DFT results

Within DFT-HSE06, ZnInAlS4 (I-4) (remark: without LO-TO splitting) is found to have a top optical phonon of 449 cm⁻¹. delafossite YCuO2 (R-3m) (-1% equibiaxial strain in (11-20)) was studied in DFT-r2SCAN (remark: without LO-TO splitting), where its top optical phonon equals 696 cm⁻¹. In4BiSb3 (I4mm) was studied in rVV10 (remark: without LO-TO splitting), where its top optical phonon equals 135 cm⁻¹. HfTiWSn (P4mm) was studied in PET-OMat-S (machine-learned potential) (remark: without LO-TO splitting), where its top optical phonon equals 258 cm⁻¹. D019 Mn3Ge (+2.4% equibiaxial strain in (11-20)) was studied in DFT-r2SCAN (remark: without LO-TO splitting), where its top optical phonon equals 263 cm⁻¹. Ru5Ge (P-3m1) (keeping the Fe5Ge lattice) was studied in PET-OMat-S (machine-learned potential) (remark: without LO-TO splitting), where its top optical phonon equals 334 cm⁻¹. Y2AuZnSi2 (P-6m2) was studied in DFT-PBEsol (remark: without LO-TO splitting), where its top optical phonon equals 354 cm⁻¹. In3GaAlSb5 (R3m) (+4.5% shear deformation between [0001] and [1-100]) was studied in DFT-r2SCAN (remark: without LO-TO splitting), where its top optical phonon equals 313 cm⁻¹. Within DFT-r2SCAN, NaAuZn2Sn (I4mm) (keeping the SrAuZn2Sn lattice) (remark: without LO-TO splitting) is found to have a top optical phonon of 157 cm⁻¹. TiPtNiZn (I-4m2) (uniaxial [100] strain of -1.5%) was studied in SevenNet-0 (machine-learned potential) (remark: without LO-TO splitting), where its top optical phonon equals 184 cm⁻¹. Within BLYP, A15 V3Pt (Pm-3n) (remark: without LO-TO splitting) is found to have a top optical phonon of 245 cm⁻¹. tetragonal scheelite BiVO4 (+1.5% equibiaxial strain in (110)) was studied in DFT-PBEsol (remark: without LO-TO splitting), where its top optical phonon equals 804 cm⁻¹. In experiments on unstrained BiVO4 (C2/c), the highest zone-centre phonon is 831 cm⁻¹ (295 K, Raman scattering). TiNi2Si2 (I4/mmm) was studied in DFT-HSE06 (remark: without LO-TO splitting), where its top optical phonon equals 559 cm⁻¹. LaIrSb (I41md) was studied in DFT-PBEsol (remark: without LO-TO splitting), where its top optical phonon equals 224 cm⁻¹. Within DFT-PBEsol, ZnCd3Te3S (Cm) (remark: without LO-TO splitting) is found to have a top optical phonon of 278 cm⁻¹. Cu2Co2PtNi (P4/mmm) (+0.5% equibiaxial strain in (001)) was studied in DFT-r2SCAN (remark: without LO-TO splitting), where its top optical phonon equals 273 cm⁻¹.